Relaxed structures from a DFT study of As on O's site in Ga2O3 (R-3c)

They can include metastable forms and reference structures, such as a clean host or a free molecule. Learned potentials proposed many of the starting structures, and made any amorphous part.

A periodic cell (AsGa32O47, charge +7), relaxed in r2SCAN with forces of up to 0.15 eV/Å left:
80
Lattice="-4.9855 -8.6352 0 -9.971 0 0 -4.9855 -2.8784 -8.9624" pbc="T T T"
Ga -12.518 -4.539 -8.86
Ga -10.021 -8.62 -8.765
Ga -14.909 -8.646 -8.734
Ga -7.477 -4.317 -8.46
O -8.978 -10.192 -8.088
O -16.728 -8.712 -8.08
O -11.709 -8.798 -7.884
O -14.206 -7.07 -7.904
O -11.465 -5.758 -7.882
O -6.417 -5.725 -7.853
O -14.082 -10.095 -7.787
O -9.194 -7.146 -7.832
O -9.218 -4.497 -7.808
O -14.084 -4.413 -7.822
O -6.762 -2.715 -7.822
Ga -12.463 -7.214 -7.086
Ga -7.429 -7.113 -7.127
Ga -5.02 -2.91 -7.13
Ga -17.53 -9.91 -6.977
Ga -9.741 -2.95 -6.902
Ga -14.924 -5.786 -6.46
Ga -9.966 -5.796 -6.454
Ga -12.383 -10.048 -6.432
O -15.956 -10.061 -5.681
O -13.217 -5.954 -5.652
O -8.21 -5.95 -5.655
O -5.675 -4.177 -5.664
O -13.103 -2.736 -5.694
O -10.61 -10.25 -5.632
O -8.231 -8.787 -5.573
O -13.158 -8.52 -5.632
O -15.978 -7.238 -5.639
O -10.96 -7.184 -5.64
O -10.687 -4.115 -5.641
O -8.412 -2.843 -5.55
Ga -14.851 -8.568 -4.854
Ga -12.426 -4.459 -4.891
Ga -10.061 -8.599 -4.83
Ga -7.429 -4.362 -4.827
As -12.421 -1.48 -4.537
Ga -12.443 -7.211 -4.225
Ga -7.49 -7.11 -4.211
Ga -5.072 -2.965 -4.215
Ga -9.812 -2.949 -4.097
O -6.719 -8.803 -3.495
O -3.919 -4.291 -3.491
O -11.66 -2.742 -3.475
O -3.939 -1.502 -3.49
O -11.413 -8.677 -3.392
O -14.204 -7.373 -3.389
O -9.208 -7.415 -3.415
O -11.693 -5.6 -3.424
O -6.69 -5.619 -3.424
O -8.933 -4.41 -3.416
O -6.73 -3.033 -3.394
O -9.248 -1.272 -3.423
Ga -9.955 -5.788 -2.596
Ga -4.984 -5.751 -2.639
Ga -7.459 -1.467 -2.645
Ga -7.473 -4.368 -1.965
Ga -12.487 -4.327 -2.004
Ga -2.471 -1.416 -2.048
Ga -14.861 -8.647 -1.918
Ga -9.998 -8.603 -1.92
O -13.536 -5.707 -1.262
O -10.744 -4.426 -1.26
O -13.113 -8.817 -1.16
O -10.742 -7.068 -1.154
O -5.769 -7.115 -1.224
O -8.479 -5.804 -1.158
O -5.738 -4.456 -1.175
O -8.287 -2.78 -1.238
O -5.929 -1.455 -1.137
O -8.318 -8.762 -1.026
O -3.202 -2.818 -1.04
O -10.874 -1.374 -1.033
Ga -12.529 -7.105 -0.731
Ga -7.461 -7.192 -0.323
Ga -9.993 -2.942 -0.342
Ga -4.981 -2.917 -0.315

A periodic cell (AsGa76O113, charge +7), relaxed in r2SCAN:
190
Lattice="7.4783 10.0743 4.4812 12.4638 -1.4392 -4.4812 -4.9855 11.5135 -4.4812" pbc="T T T"
O 8.466 11.399 -8.027
O 5.703 10.2 -7.856
O 8.316 8.554 -7.8
Ga 7.388 10.042 -7.109
Ga 9.885 11.705 -6.935
Ga 7.482 7.162 -6.442
Ga 4.989 11.502 -6.438
O 9.344 10.217 -5.655
O 9.234 4.466 -5.592
O 6.496 5.734 -5.617
O 11.488 5.8 -5.583
O 4.239 7.045 -5.616
O 9.214 7.051 -5.623
O 1.748 8.773 -5.617
O 6.794 8.783 -5.623
O 11.756 8.868 -5.635
O 4.034 10.065 -5.61
O 6.815 11.328 -5.599
O 1.75 11.374 -5.583
O 11.459 11.564 -5.63
O 4.277 13.058 -5.572
O 6.494 14.409 -5.607
O 11.408 14.367 -5.612
O 9.209 15.652 -5.615
O 9.186 12.804 -5.527
Ga 7.514 4.333 -4.752
Ga 12.472 4.352 -4.793
Ga 10.031 8.502 -4.818
Ga 0.029 8.623 -4.792
Ga 4.973 8.606 -4.801
Ga 2.534 12.927 -4.799
Ga 7.339 12.984 -4.78
Ga 12.563 13.064 -4.804
Ga 9.974 17.295 -4.79
As 10.006 11.485 -4.502
Ga -2.572 9.855 -4.344
Ga 12.405 1.481 -4.245
Ga 9.989 5.731 -4.171
Ga 5.016 5.766 -4.187
Ga 7.379 9.963 -4.168
Ga 2.539 10.06 -4.224
Ga 4.963 14.397 -4.178
Ga 9.932 14.523 -4.173
Ga 12.437 18.698 -4.208
Ga 12.649 10.041 -4.066
O 10.786 10.222 -3.464
O 8.523 11.434 -3.464
O 10.704 12.802 -3.46
O -1.769 14.341 -3.534
O 8.464 -0.002 -3.358
O 5.989 4.325 -3.377
O 10.98 4.309 -3.361
O 3.271 5.64 -3.385
O 8.264 5.633 -3.36
O 13.241 5.603 -3.358
O 0.767 7.344 -3.366
O 5.782 7.348 -3.402
O 10.76 7.389 -3.38
O 3.502 8.638 -3.379
O 8.555 8.661 -3.41
O 0.797 9.918 -3.364
O 5.725 9.951 -3.359
O 13.183 11.707 -3.374
O 3.223 14.242 -3.368
O 8.227 14.179 -3.376
O 13.175 14.241 -3.361
O 5.751 15.938 -3.361
O 10.749 15.973 -3.365
O 15.717 15.986 -3.376
O 8.471 17.237 -3.39
O 13.465 17.289 -3.358
O 10.72 18.57 -3.368
O 10.746 1.293 -3.329
O 13.248 2.934 -3.314
O 8.242 3.01 -3.336
O 13.48 8.587 -3.341
O -1.509 8.664 -3.337
O 3.222 11.648 -3.337
O 0.868 12.938 -3.281
O 6.017 12.912 -3.346
Ga 5.037 2.899 -2.553
Ga 14.998 3.029 -2.63
Ga 2.518 7.221 -2.559
Ga 2.487 15.843 -2.55
Ga 9.982 20.143 -2.557
Ga 9.972 2.875 -2.537
Ga -2.485 7.188 -2.53
Ga 7.488 7.174 -2.539
Ga 12.489 7.168 -2.51
Ga 4.975 11.5 -2.518
Ga 15.003 11.516 -2.513
Ga 7.482 15.843 -2.534
Ga 12.469 15.846 -2.526
Ga 0.294 11.41 -2.425
Ga 12.447 4.325 -1.963
Ga 2.521 4.4 -1.967
Ga 0.034 8.605 -1.959
Ga 5.007 8.624 -1.952
Ga 9.973 11.526 -2.004
Ga 4.989 17.225 -1.962
Ga 0.005 17.288 -1.973
Ga 9.972 17.278 -1.951
Ga 5.017 -0.032 -1.926
Ga 7.494 4.309 -1.933
Ga 9.942 8.535 -1.874
Ga 14.979 8.636 -1.919
Ga 2.579 12.996 -1.941
Ga 12.588 12.97 -1.852
Ga 17.446 12.969 -1.925
Ga 7.408 13.048 -1.839
O 1.462 2.978 -1.189
O 6.756 8.497 -1.158
O 11.7 8.562 -1.175
O 6.571 11.501 -1.154
O 11.673 14.477 -1.172
O 8.985 15.834 -1.153
O 4.164 18.792 -1.18
O 4.219 1.505 -1.076
O 6.498 2.844 -1.104
O -0.756 4.221 -1.114
O 4.25 4.184 -1.141
O 9.222 4.162 -1.112
O 1.743 5.92 -1.119
O 6.73 5.876 -1.132
O 11.703 5.899 -1.133
O 16.687 5.875 -1.129
O 8.979 7.145 -1.121
O 4.015 7.204 -1.147
O 13.966 7.203 -1.114
O 1.757 8.544 -1.129
O 16.706 8.495 -1.128
O 4.274 10.214 -1.122
O 14.2 10.216 -1.137
O 16.485 11.519 -1.112
O 4.285 12.828 -1.122
O 14.271 12.823 -1.099
O 1.765 14.517 -1.133
O 6.695 14.587 -1.11
O 3.988 15.825 -1.122
O 1.699 17.097 -1.108
O 6.718 17.161 -1.124
O 9.252 10.119 -1.019
O 1.561 11.577 -1.028
O 11.554 11.574 -1.022
O 9.132 12.851 -1.015
O 6.479 20.162 -1.043
Ga 2.412 1.516 -0.721
Ga 9.976 5.723 -0.291
Ga 5.001 5.769 -0.328
Ga 2.58 10.048 -0.27
Ga 7.458 10.045 -0.267
Ga 12.502 10.054 -0.258
Ga 17.437 10.071 -0.31
Ga 4.974 14.42 -0.262
Ga 9.972 14.441 -0.278
Ga 2.422 18.664 -0.323
Ga 5.028 2.89 0.254
Ga 2.498 7.234 0.26
Ga 7.477 7.173 0.295
Ga 12.476 7.171 0.302
Ga 4.996 11.528 0.308
Ga 14.974 11.515 0.321
Ga 2.521 15.843 0.307
Ga 7.474 15.86 0.299
Ga 9.981 11.514 0.566
O 5.725 4.44 1.132
O 8.468 5.739 1.112
O 3.513 5.818 1.083
O 5.755 7.067 1.115
O 10.741 7.053 1.106
O 3.262 8.77 1.119
O 8.219 8.759 1.12
O 13.207 8.751 1.13
O 5.973 10.081 1.113
O 3.252 11.389 1.12
O 13.229 11.373 1.148
O 5.741 13.1 1.109
O 3.47 14.403 1.129
O 8.469 14.431 1.105
O 5.744 15.715 1.132
O 10.969 10.052 1.17
O 8.232 11.384 1.19
O 10.747 13.095 1.176
Ga 4.99 8.63 1.929
Ga 9.957 8.59 1.871
Ga 7.454 13.01 1.909
Ga 7.43 10.066 2.542
O 6.497 8.63 3.375
O 9.231 9.902 3.361
O 6.719 11.659 3.362

A periodic cell (AsGa76O113, charge +6, atomic moments summing to 0.7 μB), relaxed in r2SCAN with forces of up to 0.11 eV/Å left:
190
Lattice="7.4783 10.0743 4.4812 12.4638 -1.4392 -4.4812 -4.9855 11.5135 -4.4812" pbc="T T T"
O 8.49 11.426 -7.972
O 5.705 10.2 -7.86
O 8.301 8.564 -7.794
Ga 7.401 10.084 -7.105
Ga 10.176 11.28 -7.124
Ga 7.481 7.182 -6.443
Ga 4.981 11.505 -6.437
O 9.226 4.467 -5.587
O 6.493 5.748 -5.613
O 11.48 5.79 -5.574
O 4.234 7.05 -5.612
O 9.209 7.059 -5.611
O 1.746 8.769 -5.62
O 6.784 8.79 -5.614
O 11.744 8.843 -5.615
O 4.029 10.062 -5.61
O 9.328 10.204 -5.642
O 6.788 11.332 -5.6
O 1.75 11.374 -5.588
O 11.5 11.568 -5.568
O 9.194 12.824 -5.574
O 4.269 13.063 -5.574
O 6.493 14.414 -5.607
O 11.42 14.375 -5.591
O 9.208 15.652 -5.605
Ga 12.463 4.336 -4.783
Ga 10.018 8.517 -4.795
Ga 0.027 8.625 -4.787
Ga 4.97 8.608 -4.793
Ga 2.527 12.931 -4.795
Ga 7.364 12.985 -4.805
Ga 12.566 13.072 -4.79
Ga 9.965 17.297 -4.794
Ga 7.507 4.343 -4.747
As 9.97 11.549 -4.571
Ga -2.551 9.92 -4.306
Ga 12.437 1.456 -4.208
Ga 9.982 5.734 -4.169
Ga 5.004 5.765 -4.184
Ga 7.371 9.972 -4.164
Ga 2.538 10.062 -4.223
Ga 4.966 14.394 -4.177
Ga 9.922 14.529 -4.166
Ga 12.436 18.7 -4.211
Ga 12.611 10.063 -4.118
O 10.746 10.257 -3.49
O 8.493 11.464 -3.497
O 10.686 12.824 -3.464
O -1.741 14.287 -3.489
O 8.46 -0.001 -3.358
O 5.983 4.327 -3.376
O 10.972 4.314 -3.355
O 3.257 5.64 -3.381
O 8.255 5.637 -3.353
O 13.226 5.612 -3.352
O 0.756 7.334 -3.363
O 5.766 7.343 -3.394
O 10.744 7.39 -3.363
O 3.49 8.632 -3.375
O 8.531 8.659 -3.39
O 0.799 9.902 -3.372
O 5.715 9.946 -3.354
O 13.187 11.708 -3.365
O 6.017 12.913 -3.359
O 3.231 14.245 -3.362
O 8.212 14.2 -3.371
O 5.741 15.945 -3.357
O 10.745 15.98 -3.356
O 15.711 15.99 -3.368
O 8.463 17.246 -3.39
O 13.46 17.293 -3.356
O 10.717 18.574 -3.375
O 10.747 1.291 -3.328
O 13.243 2.948 -3.317
O 8.244 3.014 -3.334
O 13.456 8.615 -3.349
O -1.511 8.663 -3.332
O 3.231 11.645 -3.347
O 0.906 12.947 -3.307
O 13.18 14.248 -3.35
Ga 5.031 2.895 -2.555
Ga 14.992 2.903 -2.594
Ga 9.978 20.142 -2.557
Ga 9.976 2.875 -2.533
Ga -2.491 7.196 -2.524
Ga 2.499 7.222 -2.548
Ga 7.471 7.176 -2.533
Ga 12.481 7.184 -2.514
Ga 0.192 11.411 -2.516
Ga 4.972 11.504 -2.517
Ga 14.993 11.517 -2.514
Ga 2.485 15.839 -2.543
Ga 7.471 15.852 -2.531
Ga 12.47 15.853 -2.519
Ga 12.457 4.328 -1.963
Ga 2.514 4.399 -1.967
Ga 0.022 8.603 -1.951
Ga 9.976 11.514 -2.049
Ga 2.545 12.98 -1.952
Ga -0.016 17.277 -1.972
Ga 9.968 17.276 -1.955
Ga 5.016 -0.033 -1.934
Ga 7.494 4.312 -1.926
Ga 9.928 8.532 -1.858
Ga 4.987 8.623 -1.945
Ga 14.963 8.641 -1.935
Ga 7.406 13.05 -1.859
Ga 17.444 12.971 -1.919
Ga 4.98 17.242 -1.945
Ga 12.584 12.969 -1.85
O 1.468 2.974 -1.184
O 11.69 8.563 -1.167
O 6.56 11.504 -1.167
O 11.672 14.48 -1.166
O 8.978 15.833 -1.153
O 4.229 1.521 -1.11
O 6.499 2.852 -1.111
O -0.762 4.207 -1.106
O 4.246 4.184 -1.14
O 9.218 4.167 -1.106
O 1.733 5.914 -1.115
O 6.717 5.875 -1.126
O 11.698 5.904 -1.13
O 16.678 5.877 -1.131
O 8.965 7.139 -1.111
O 4.001 7.197 -1.136
O 13.959 7.208 -1.119
O 1.743 8.531 -1.125
O 6.738 8.497 -1.15
O 16.694 8.5 -1.135
O 4.254 10.213 -1.121
O 14.201 10.219 -1.136
O 16.483 11.517 -1.114
O 1.51 11.562 -1.084
O 4.263 12.826 -1.125
O 14.269 12.831 -1.095
O 1.764 14.518 -1.128
O 6.684 14.582 -1.109
O 3.987 15.833 -1.112
O 1.693 17.106 -1.105
O 6.712 17.163 -1.12
O 4.177 18.816 -1.15
O 6.479 20.164 -1.052
O 9.238 10.127 -1.035
O 11.543 11.571 -1.031
O 9.135 12.843 -1.039
Ga 2.423 1.512 -0.716
Ga 9.973 5.722 -0.279
Ga 4.984 5.762 -0.316
Ga 2.543 10.054 -0.287
Ga 7.449 10.052 -0.274
Ga 12.5 10.06 -0.265
Ga 17.44 10.071 -0.308
Ga 4.962 14.411 -0.261
Ga 9.961 14.435 -0.285
Ga 2.427 18.673 -0.321
Ga 5.022 2.895 0.252
Ga 2.489 7.203 0.282
Ga 7.462 7.172 0.302
Ga 12.465 7.175 0.3
Ga 4.977 11.527 0.303
Ga 14.978 11.521 0.32
Ga 2.521 15.849 0.308
Ga 7.461 15.853 0.302
Ga 9.974 11.518 0.543
O 5.729 4.442 1.132
O 8.459 5.747 1.127
O 3.482 5.763 1.104
O 5.733 7.065 1.115
O 10.73 7.059 1.112
O 3.243 8.767 1.113
O 8.206 8.759 1.119
O 13.204 8.754 1.125
O 5.961 10.082 1.109
O 3.233 11.391 1.105
O 13.231 11.373 1.137
O 5.733 13.093 1.107
O 3.465 14.404 1.132
O 8.46 14.424 1.102
O 5.734 15.713 1.139
O 10.959 10.054 1.163
O 8.221 11.389 1.175
O 10.742 13.097 1.164
Ga 4.969 8.628 1.928
Ga 9.946 8.598 1.888
Ga 7.447 13.005 1.922
Ga 7.417 10.067 2.535
O 9.214 9.911 3.343
O 6.486 8.628 3.369
O 6.722 11.658 3.37

A periodic cell (AsGa32O47, charge +7), relaxed in HSE06 with forces of up to 0.15 eV/Å left:
80
Lattice="-4.9855 -8.6352 0 -9.971 0 0 -4.9855 -2.8784 -8.9624" pbc="T T T"
Ga -12.534 -4.562 -8.867
Ga -10.02 -8.616 -8.764
Ga -14.911 -8.657 -8.719
Ga -7.474 -4.312 -8.456
O -8.974 -10.187 -8.082
O -16.729 -8.704 -8.069
O -11.709 -8.8 -7.89
O -14.208 -7.07 -7.91
O -11.464 -5.763 -7.892
O -6.417 -5.716 -7.859
O -14.085 -10.106 -7.781
O -9.187 -7.144 -7.835
O -9.206 -4.498 -7.81
O -14.087 -4.409 -7.825
O -6.757 -2.718 -7.826
Ga -12.462 -7.216 -7.098
Ga -7.422 -7.092 -7.133
Ga -5.02 -2.911 -7.135
Ga -17.545 -9.879 -6.963
Ga -9.715 -2.962 -6.894
Ga -14.916 -5.78 -6.465
Ga -9.964 -5.801 -6.461
Ga -12.375 -10.047 -6.433
O -15.967 -10.048 -5.664
O -13.209 -5.946 -5.664
O -8.21 -5.947 -5.652
O -5.673 -4.177 -5.661
O -10.681 -4.115 -5.652
O -13.09 -2.724 -5.684
O -10.611 -10.249 -5.629
O -13.16 -8.52 -5.641
O -15.976 -7.229 -5.641
O -10.955 -7.188 -5.647
O -8.233 -8.789 -5.55
O -8.401 -2.844 -5.541
Ga -14.849 -8.558 -4.863
Ga -12.417 -4.459 -4.895
Ga -10.067 -8.599 -4.823
Ga -7.423 -4.364 -4.816
As -12.416 -1.483 -4.532
Ga -12.444 -7.208 -4.24
Ga -7.497 -7.107 -4.205
Ga -5.066 -2.97 -4.211
Ga -9.804 -2.946 -4.089
O -6.728 -8.809 -3.499
O -3.917 -4.297 -3.492
O -11.655 -2.737 -3.488
O -3.925 -1.509 -3.498
O -11.418 -8.674 -3.389
O -14.202 -7.37 -3.396
O -9.213 -7.41 -3.407
O -11.693 -5.603 -3.43
O -6.691 -5.623 -3.416
O -8.936 -4.407 -3.408
O -6.721 -3.033 -3.386
O -9.241 -1.272 -3.425
Ga -9.962 -5.783 -2.593
Ga -4.981 -5.756 -2.641
Ga -7.456 -1.467 -2.65
Ga -7.474 -4.376 -1.958
Ga -12.497 -4.335 -2
Ga -2.478 -1.417 -2.048
Ga -14.859 -8.652 -1.919
Ga -10.008 -8.59 -1.901
O -13.535 -5.716 -1.265
O -10.757 -4.43 -1.263
O -13.119 -8.818 -1.16
O -5.764 -7.122 -1.225
O -5.74 -4.46 -1.171
O -8.294 -2.791 -1.241
O -10.757 -7.065 -1.145
O -8.485 -5.808 -1.15
O -5.935 -1.45 -1.129
O -8.321 -8.76 -1.03
O -3.208 -2.82 -1.049
O -10.877 -1.38 -1.046
Ga -12.54 -7.112 -0.736
Ga -10.005 -2.953 -0.356
Ga -7.455 -7.194 -0.333
Ga -4.984 -2.915 -0.324

A periodic cell (AsGa32O47, charge +6, net moment 1 μB), relaxed in HSE06 with forces of up to 0.12 eV/Å left:
80
Lattice="-4.9855 -8.6352 0 -9.971 0 0 -4.9855 -2.8784 -8.9624" pbc="T T T"
Ga -12.502 -4.483 -8.821
Ga -14.908 -8.645 -8.73
Ga -9.993 -8.629 -8.721
Ga -7.453 -4.355 -8.444
O -8.958 -10.17 -8.037
O -16.699 -8.753 -8.037
O -11.703 -8.8 -7.885
O -14.198 -7.07 -7.902
O -11.461 -5.756 -7.885
O -14.046 -10.089 -7.809
O -9.185 -7.143 -7.825
O -6.434 -5.781 -7.839
O -9.2 -4.516 -7.827
O -14.109 -4.403 -7.822
O -6.759 -2.736 -7.838
Ga -17.285 -10.258 -7.11
Ga -12.457 -7.211 -7.096
Ga -7.43 -7.219 -7.087
Ga -5.021 -2.875 -7.131
Ga -9.818 -2.967 -7.008
Ga -14.94 -5.779 -6.458
Ga -9.954 -5.798 -6.456
Ga -12.421 -10.064 -6.448
O -13.222 -5.943 -5.657
O -5.694 -4.174 -5.657
O -13.104 -2.742 -5.655
O -10.643 -10.254 -5.637
O -15.926 -10.049 -5.577
O -8.218 -8.799 -5.609
O -13.164 -8.519 -5.636
O -15.969 -7.23 -5.614
O -10.957 -7.187 -5.647
O -8.212 -5.949 -5.64
O -10.695 -4.137 -5.638
O -8.46 -2.856 -5.601
Ga -10.047 -8.609 -4.857
Ga -12.429 -4.454 -4.881
Ga -14.842 -8.547 -4.832
Ga -7.458 -4.343 -4.826
As -17.438 -10.061 -4.573
Ga -12.437 -7.209 -4.237
Ga -7.5 -7.088 -4.193
Ga -5.078 -2.967 -4.213
Ga -9.845 -2.915 -4.15
O -6.753 -8.783 -3.488
O -3.936 -4.292 -3.474
O -11.692 -2.704 -3.487
O -3.961 -1.478 -3.522
O -11.416 -8.672 -3.402
O -14.198 -7.357 -3.381
O -9.221 -7.388 -3.422
O -11.702 -5.591 -3.423
O -6.7 -5.604 -3.404
O -8.954 -4.362 -3.412
O -6.739 -3.021 -3.396
O -9.242 -1.268 -3.406
Ga -9.957 -5.758 -2.603
Ga -4.99 -5.747 -2.614
Ga -7.458 -1.458 -2.63
Ga -2.473 -1.415 -2.066
Ga -12.494 -4.324 -1.993
Ga -7.474 -4.347 -1.954
Ga -14.859 -8.651 -1.904
Ga -10.002 -8.58 -1.927
O -10.749 -4.414 -1.255
O -13.119 -8.797 -1.165
O -5.761 -7.12 -1.216
O -10.744 -7.043 -1.182
O -8.476 -5.789 -1.16
O -13.523 -5.71 -1.247
O -5.738 -4.459 -1.161
O -8.264 -2.762 -1.203
O -8.321 -8.752 -1.052
O -3.211 -2.811 -1.057
O -5.924 -1.444 -1.149
O -10.882 -1.385 -1.034
Ga -12.518 -7.101 -0.713
Ga -7.461 -7.194 -0.331
Ga -9.979 -2.94 -0.334
Ga -4.985 -2.913 -0.32

A periodic cell (AsGa32O47, charge +7), relaxed in DD-RSH-CAM with forces of up to 0.24 eV/Å left:
80
Lattice="-4.9855 -8.6352 0 -9.971 0 0 -4.9855 -2.8784 -8.9624" pbc="T T T"
Ga -12.545 -4.58 -8.874
Ga -10.023 -8.611 -8.77
Ga -14.912 -8.664 -8.711
Ga -7.465 -4.307 -8.471
O -8.97 -10.179 -8.072
O -16.724 -8.693 -8.049
O -11.711 -8.803 -7.891
O -14.209 -7.07 -7.912
O -11.461 -5.771 -7.898
O -6.412 -5.708 -7.868
O -14.084 -10.112 -7.775
O -9.183 -7.143 -7.836
O -9.19 -4.51 -7.813
O -14.09 -4.407 -7.826
O -6.755 -2.717 -7.83
Ga -12.462 -7.217 -7.096
Ga -7.414 -7.072 -7.133
Ga -5.023 -2.908 -7.137
Ga -17.557 -9.85 -6.944
Ga -9.687 -2.983 -6.893
Ga -14.907 -5.772 -6.474
Ga -9.96 -5.81 -6.468
Ga -12.372 -10.043 -6.437
O -13.2 -5.939 -5.67
O -8.208 -5.947 -5.652
O -5.667 -4.175 -5.662
O -10.676 -4.115 -5.665
O -13.08 -2.715 -5.672
O -10.613 -10.245 -5.629
O -15.975 -10.025 -5.641
O -13.16 -8.515 -5.645
O -15.972 -7.217 -5.646
O -10.954 -7.193 -5.647
O -8.238 -8.787 -5.524
O -8.393 -2.846 -5.54
Ga -14.85 -8.547 -4.863
Ga -12.405 -4.456 -4.889
Ga -10.071 -8.601 -4.806
Ga -7.416 -4.365 -4.804
As -12.409 -1.482 -4.528
Ga -12.445 -7.204 -4.252
Ga -7.507 -7.107 -4.211
Ga -5.058 -2.975 -4.219
Ga -9.793 -2.941 -4.091
O -6.738 -8.808 -3.497
O -3.918 -4.303 -3.489
O -11.644 -2.736 -3.504
O -3.915 -1.522 -3.505
O -11.418 -8.674 -3.384
O -14.206 -7.371 -3.404
O -9.219 -7.405 -3.398
O -11.692 -5.603 -3.436
O -6.697 -5.626 -3.413
O -8.935 -4.403 -3.403
O -6.714 -3.034 -3.387
O -9.233 -1.273 -3.422
Ga -9.967 -5.775 -2.585
Ga -4.986 -5.765 -2.638
Ga -7.451 -1.468 -2.647
Ga -2.492 -1.42 -2.061
Ga -7.477 -4.38 -1.962
Ga -12.509 -4.343 -2.003
Ga -14.86 -8.664 -1.926
Ga -10.016 -8.577 -1.889
O -13.539 -5.723 -1.267
O -10.767 -4.431 -1.27
O -13.127 -8.82 -1.162
O -5.761 -7.129 -1.223
O -5.743 -4.466 -1.169
O -8.297 -2.801 -1.239
O -10.77 -7.063 -1.134
O -8.491 -5.811 -1.143
O -3.217 -2.821 -1.064
O -10.889 -1.391 -1.062
O -5.938 -1.447 -1.125
O -8.321 -8.761 -1.034
Ga -12.555 -7.119 -0.725
Ga -10.013 -2.962 -0.363
Ga -7.452 -7.194 -0.335
Ga -4.986 -2.917 -0.325

A periodic cell (AsGa32O47, charge +6, net moment 1 μB), relaxed in DD-RSH-CAM with forces of up to 0.42 eV/Å left:
80
Lattice="-4.9855 -8.6352 0 -9.971 0 0 -4.9855 -2.8784 -8.9624" pbc="T T T"
Ga -12.509 -4.492 -8.826
Ga -14.908 -8.649 -8.73
Ga -9.994 -8.626 -8.726
Ga -7.451 -4.352 -8.453
O -8.963 -10.163 -8.027
O -16.694 -8.739 -8.026
O -11.703 -8.8 -7.887
O -14.198 -7.07 -7.906
O -11.459 -5.762 -7.891
O -14.042 -10.092 -7.809
O -9.18 -7.14 -7.829
O -6.43 -5.771 -7.843
O -9.193 -4.52 -7.826
O -14.116 -4.402 -7.826
O -6.76 -2.738 -7.839
Ga -17.31 -10.209 -7.072
Ga -12.457 -7.211 -7.095
Ga -7.421 -7.198 -7.088
Ga -5.027 -2.875 -7.131
Ga -9.803 -2.975 -6.999
Ga -12.419 -10.059 -6.455
Ga -14.933 -5.775 -6.465
Ga -9.952 -5.804 -6.462
O -13.214 -5.939 -5.662
O -5.692 -4.176 -5.657
O -10.647 -10.252 -5.638
O -15.931 -10.035 -5.565
O -8.22 -8.802 -5.597
O -13.164 -8.515 -5.639
O -15.964 -7.224 -5.619
O -10.955 -7.193 -5.649
O -8.211 -5.948 -5.64
O -10.69 -4.14 -5.64
O -8.455 -2.856 -5.603
O -13.095 -2.741 -5.641
Ga -12.421 -4.455 -4.874
Ga -10.048 -8.614 -4.844
Ga -14.842 -8.542 -4.83
Ga -7.456 -4.344 -4.816
As -17.435 -10.063 -4.573
Ga -12.436 -7.206 -4.247
Ga -7.507 -7.094 -4.204
Ga -5.074 -2.972 -4.223
Ga -9.839 -2.913 -4.154
O -6.765 -8.79 -3.49
O -3.938 -4.296 -3.471
O -11.687 -2.692 -3.494
O -3.951 -1.489 -3.529
O -11.416 -8.674 -3.401
O -14.2 -7.359 -3.388
O -9.223 -7.384 -3.419
O -11.7 -5.591 -3.425
O -6.704 -5.61 -3.403
O -8.953 -4.359 -3.407
O -6.733 -3.022 -3.397
O -9.238 -1.271 -3.407
Ga -9.96 -5.754 -2.595
Ga -4.992 -5.756 -2.61
Ga -7.455 -1.459 -2.629
Ga -2.482 -1.417 -2.068
Ga -7.473 -4.351 -1.958
Ga -12.502 -4.333 -1.995
Ga -14.857 -8.658 -1.909
Ga -10.006 -8.571 -1.924
O -10.756 -4.413 -1.258
O -13.125 -8.799 -1.17
O -5.759 -7.126 -1.214
O -10.75 -7.04 -1.18
O -8.478 -5.79 -1.156
O -13.522 -5.721 -1.249
O -5.736 -4.465 -1.161
O -8.263 -2.767 -1.2
O -5.927 -1.443 -1.151
O -8.321 -8.751 -1.059
O -3.216 -2.813 -1.065
O -10.888 -1.393 -1.044
Ga -12.521 -7.112 -0.696
Ga -7.46 -7.195 -0.329
Ga -9.983 -2.946 -0.336
Ga -4.988 -2.911 -0.32
